crystal & symmetry & theory & result & experiment \\
\hline
ordered MnSb0.5As0.5 & P-6m2, No. 187 & DFT (r2SCAN) & density 6.49 g/cm³; energy above competing phases 38 meV/atom; cohesive energy 3.27 eV/atom; states at Fermi level 0.42 per eV per atom & - \\
Pt2NiP6 & Pbca, No. 61 & DFT (r2SCAN) & density 7.81 g/cm³; energy above competing phases 26 meV/atom; cohesive energy 4.69 eV/atom & - \\
AlOF & Pnma, No. 62 & r2SCAN+rVV10 & formation energy -3.6 eV per atom & - \\
EuF2 & Fm-3m & DFT (r2SCAN) & formation energy -4.1 eV per atom & formation enthalpy = -1188 kJ/mol (298 K, Knudsen effusion with gas dissociation energy) \\